r2SCAN+SOC gives Y2HfN3 [C2/m] a volume of 13.4 Å³ per atom.
PBEsol gives ZB indium(III) phosphide a volume of 25.4 Å³ per atom. Experimentally, it has a volume of 25.03 Å³/atom (diffraction).
PBEsol gives RbAlO$_{2}$ (rubidium aluminate) [I$\bar{4}$2d, no. 122] a bulk elastic modulus of 73 GPa.
r²SCAN predicts that LaZnAl intermetallic [Imm2, no. 44] has a d$_{max}$ from Zn to its first coordination shell of 2.941 Å.
DD-r2SCANH gives TaZn$_{4}$PN$_{6}$ [Cm, no. 8] a calculated E$_{g}$ (direct) of 4.393 eV.
r²SCAN predicts that MgZrCuAg intermetallic [F$\bar{4}$3m, no. 216] has an enthalpy of formation of -0.13 eV atom⁻¹.
PBEsol gives MgHg2ZnTe4 [I-42m] a hole conductivity effective mass (directional harmonic mean) of 0.089 m0.
r²SCAN predicts that PbSiGe$_{2}$ [C2/m, no. 12] (+1% uniaxial strain along [010]) has a d$_{max}$ from Si to its first coordination shell of 2.689 Å and an average transverse strain of -0.251 %.
PBEsol gives the potassium indium bromide K$_{3}$InBr$_{4}$ [I4/mmm, no. 139] an enthalpy of formation of -1.56 eV atom⁻¹.
PET-OMAD-S (machine-learned potential) predicts that PbSi$_{7}$C$_{8}$ [F$\bar{4}$3m, no. 216] has a frequency of the lowest Γ-point optical mode (negative values denote imaginary frequencies) of 121.9 1/cm, a lattice thermal conductivity at room temperature, averaged over x, y and z of 90.04 W/m·K and a mean phonon thermal conductivity κ$_{ph}$ at room temperature, excluding phonon-isotope scattering of 96.31 W/m·K.
DD-RSH-CAM predicts that AlGa$_{2}$BP$_{4}$ [Amm2, no. 38] (-3% uniaxial strain along [010]) has a calculated E$_{g}$ (direct) of 1.627 eV.
PET-OMAD-S (machine-learned potential) gives La3YSc2Se3S3 [Cm] (on the lattice of La3YLu2Se3S3) (remark: without LO-TO splitting) an ω$_{max}$(Γ) of 279 1/cm.
HSE06 gives the strontium gallium arsenide Sr$_{3}$Ga$_{2}$As$_{4}$ [C2/c, no. 15] a mean nearest-neighbour (NN) distance of strontium for a coordination number of 4 of 3.150 Å.
optB88-vdW gives Ta3VW4 [Cmmm] an average DOS within approximately ±0.2 eV of the Fermi level of 0.786 states/eV per atom.
HSE03 predicts that Ir$_{2}$ZnAl intermetallic [P4/mmm, no. 123] has a frequency of the lowest Γ-point optical mode (negative values denote imaginary frequencies) of 113.9 1/cm.
HISS predicts that TaNbBi$_{2}$ intermetallic [Pmm2, no. 25] has a volume of 22.2 Å³ per atom.
PET-MAD-S 1.6 (machine-learned potential) gives the zirconium niobium carbide ZrNb$_{2}$C$_{2}$ [Immm, no. 71] a bulk elastic modulus of 187 GPa.
HSE06 gives TaW3N4 [Cmm2] an average DOS within approximately ±0.2 eV of the Fermi level of 0.377 states/eV per atom.
r²SCAN gives mercury scandium selenide (HgSc2Se4) [P-42m, No. 111] (cell parameters taken from HgGa2Se4) a frequency of the lowest Γ-point optical mode (negative values denote imaginary frequencies) of 22.72 1/cm.
r²SCAN predicts that IrAl7 [Cmmm] has a crystallographic density D$_{x}$ of 5.285 g/cm3, a mean distance to the closest neighbouring atom of 2.741 Å, a lattice parameter a of 5.488 Å, a unit-cell parameter b of 7.827 Å, a lattice parameter c of 5.575 Å and an average Ir-site bond length (12 nearest neighbors) of 2.758 Å.
PBEsol gives Ti$_{3}$NbSb$_{2}$P$_{2}$ [P3m1, no. 156] (-1.5% uniaxial strain along [0001]) a volume of 17.6 Å³ per atom.
PET-MAD-S 1.6 (machine-learned potential) gives CaSrNCl [R3m, no. 160] a shear modulus (VRH average) of 38.42 GPa, an isotropic Young's modulus in the Voigt–Reuss–Hill (VRH) scheme of 93.53 GPa, a total-energy difference E − E_P63mc of -5.82 meV per atom, a Hill-averaged Poisson ratio of 0.217, a longitudinal acoustic velocity (polycrystalline average) of 5.518 km s⁻¹ and a transverse acoustic velocity v$_{T}$ in polycrystalline form of 3.317 km s⁻¹.
PBEsol gives AlGe2Sb [I-42d] (+1.6% biaxial strain in the (001) plane, other dimensions held) a frequency of the lowest Γ-point optical mode (negative values denote imaginary frequencies) of 60.98 1/cm.
PBEsol predicts that the iron hafnium silicide Fe$_{4}$HfSi$_{3}$ [P4/mmm, no. 123] has a volume of 11.3 Å³ per atom.